Within SevenNet-0 (machine-learned potential), CeFe2Al3 (P6/mmm, No. 191) (remark: not the ground state) is found to have a Hill-averaged shear modulus GH of 45.37 GPa, an aggregate Young's modulus Y (VRH) of 118.2 GPa, a C11 of 132.3 GPa, a C12 of 73.59 GPa, a C13 of 75.42 GPa and a C33 of 199.1 GPa.

Within r2SCAN meta-GGA, Ta3VMn4Co8 (Pm-3m, No. 221) (+1% (111) biaxial strain) is found to have a net magnetization of 1.50 μB/atom.

Within rVV10, HfTi3O8 (P422, No. 89) (keeping the HfZr3O8 lattice) is found to have a computed smallest valence-to-conduction band gap at the same k-point of 1.665 eV.

Pb6Cd4Se4TeS5 (Pm, No. 6) ([100] axis strained by -4.5%, remaining dimensions unchanged) was studied in LC-ωPBE, where its computed smallest valence-to-conduction band gap at the same k-point equals 4.405 eV.

MnIrCoSn (F-43m) (+2% uniaxial strain along [110]) was studied in r2SCAN meta-GGA, where its near-Fermi-level density of states (DOS, window half-width ≈ 0.2 eV) equals 0.277 states/eV per atom, its average vF equals 6.406 10⁵ m/s, its spin polarization around the Fermi energy equals 57.51 % and its largest atomic spin magnetic moment equals 3.660 μ_B.

VMoNi8 (P4/m, No. 83) ([100] axis strained by +1.6%, remaining dimensions unchanged) was studied in HSE06 hybrid DFT, where its near-Fermi-level density of states (DOS, window half-width ≈ 0.2 eV) equals 0.570 states/eV per atom, its E_strained − E_unstrained equals 2.677 meV per atom and its applied uniaxial stress (σ > 0 for tension) equals 4.965 GPa.

Mo3GaC2 (P63/mmc, No. 194) was studied in HSE06 hybrid DFT, where its near-Fermi-level density of states (DOS, window half-width ≈ 0.4 eV) equals 0.539 states/eV per atom.

Within revTPSS, WRu2Pt (Amm2, No. 38) (-1% (001) biaxial strain) is found to have a computed band gap Eg of 0.00 eV.

Within GGA-PBEsol, Cs2CaCd2Te4 (C2/m, No. 12) is found to have a formation energy per atom of -0.96 eV/atom.

MgZrAg (P4/nmm) was studied in PET-OMat-S (machine-learned potential) (remark: without LO-TO splitting), where its top zone-centre optical mode equals 227 1/cm.

Within MACE-MPA-0 (machine-learned potential), HfZrGe2O8 (C2/m) is found to have a volume per atom of 11.4 Å3/atom.

BiNS2Cl6 (Immm, No. 71) was studied in evGW0@r²SCAN, where its computed smallest valence-to-conduction band gap at the same k-point equals 2.903 eV.

CdHg4Se2Te3 (C2/m, No. 12) was studied in SevenNet-0 (machine-learned potential), where its volume per atom equals 27.6 Å3/atom.

CO2 (Pnma) was studied in DFT-LDA (remark: doubtful: it includes the strain energy of another functional's geometry), where its formation energy per atom equals -1.40 eV/atom.

Within r2SCAN meta-GGA, Ta3B4 (Immm, No. 71) (-1.2% (001) biaxial strain) is found to have a distance from Ta to its farthest first-shell neighbor of 2.573 Å and a strain perpendicular to the (001) plane of 0.719 %.

Mg2LaZnSb3 (P63/mmc, No. 194) was studied in r2SCAN meta-GGA, where its formation energy per atom equals -0.70 eV/atom.

Mg4CrSTe4 (I-4, No. 82) was studied in r2SCAN meta-GGA, where its computed band gap Eg equals 0.32 eV.

As2SO2 (C2, No. 5) (+4.5% (001) biaxial strain) was studied in DFT-LDA, where its average electron effective mass equals 0.81 m_e.

CsCl-type CdLa (Pm-3m, No. 221) was studied in r2SCAN meta-GGA, where its bulk modulus B0 equals 46 GPa.

Within rVV10, C6H2F4 (P21/c, No. 14) (remark: doubtful) is found to have a length of lattice vector c of 6.138 Å. Experimentally, it has a = 4.472, b = 10.285, c = 6.342 Å (single crystal, 135 K, single-crystal diffraction, on the paper's own axes).

Co3Pt5 (Pmm2, No. 25) was studied in optB88-vdW, where its near-Fermi-level density of states (DOS, window half-width ≈ 0.2 eV) equals 1.153 states/eV per atom, its spin polarization around the Fermi energy equals -40.34 % and its largest atomic spin magnetic moment equals 1.896 μ_B.

ReO3-type WO3 (at a pressure of 20 GPa) was studied in r2SCAN meta-GGA (remark: doubtful), where its average electron effective mass equals 0.26 m_e. As measured, WO3 (P21/c) at ambient pressure has an electron mass of 0.9 m_e (298 K, approximate value).

Within SCAN0, C16H4F6P2Te2 (P-1, No. 2) is found to have a computed smallest valence-to-conduction band gap at the same k-point of 2.562 eV.

C20H16 (P-1, No. 2) was studied in HSE06+D3, where its computed smallest valence-to-conduction band gap at the same k-point equals 3.826 eV.

Within vdW-DF2, Y2MnFe3Ge4 (C222) is found to have a near-Fermi-level density of states (DOS, window half-width ≈ 0.2 eV) of 0.865 states/eV per atom, a spin polarization around the Fermi energy of -50.88 % and a largest atomic spin magnetic moment of 1.942 μ_B.

LaZn2 (Imma, No. 74) was studied in GGA-PBEsol, where its a equals 4.605 Å, its cell parameter along the b axis equals 7.523 Å, its length of lattice vector c equals 7.283 Å, its ρ equals 7.100 g/cm³, its average nearest-neighbour interatomic distance equals 2.755 Å and its shortest Zn–X distance (X in the first shell) equals 2.580 Å. In experiments on it, a = 4.677, b = 7.615, c = 7.749 Å (diffraction, on the paper's own axes).

Within vdW-DF3-opt1, CClN (I4mm, No. 107) (at a pressure of 3 GPa) is found to have a directionally averaged hole effective mass (harmonic mean) of 1.169 m_e.

C6H6N2O4S (Cc) (+0.75% shear strain between [001] and [010]) was studied in rVV10 (remark: doubtful), where its average electron effective mass equals 6.02 m_e.

Within r2SCAN meta-GGA, GaAlBAs3 (Cm) is found to have a directionally averaged hole effective mass (harmonic mean) of 0.194 m_e, a Hill-averaged shear modulus GH of 60.68 GPa, an aggregate Young's modulus Y (VRH) of 148.3 GPa, a Poisson's ratio νH in the Hill approximation of 0.222 and an empirically estimated Vickers hardness of 9.163 GPa.

Ta3W2 (C2/m, No. 12) was studied in PET-OMat-S (machine-learned potential), where its min. optical phonon freq. at Γ (imag. as negative) equals 100.5 1/cm.

Within PBEsol+DMFT, NbGe7C8 (P3m1, No. 156) (keeping the NbSi7C8 lattice) is found to have a largest screened d-shell local moment in the paramagnetic phase of 0.110 μ_B, a highest instantaneous on-site magnetic moment of the d electrons of 1.629 μ_B and a quasiparticle mass renormalization of 1.065.

Within r2SCAN meta-GGA, rock-salt CdTe (Fm-3m, No. 225) (+1.5% (110) biaxial strain) is found to have a ρ of 6.967 g/cm³, an average nearest-neighbour interatomic distance of 3.044 Å, a shortest Cd–X distance (X in the first shell) of 3.044 Å, a distance from Cd to its farthest first-shell neighbor of 3.088 Å and a strain perpendicular to the (110) plane of -1.405 %. Measurements on unstrained CdTe (cubic, F-43m) find a density of 5.85 g/cm³.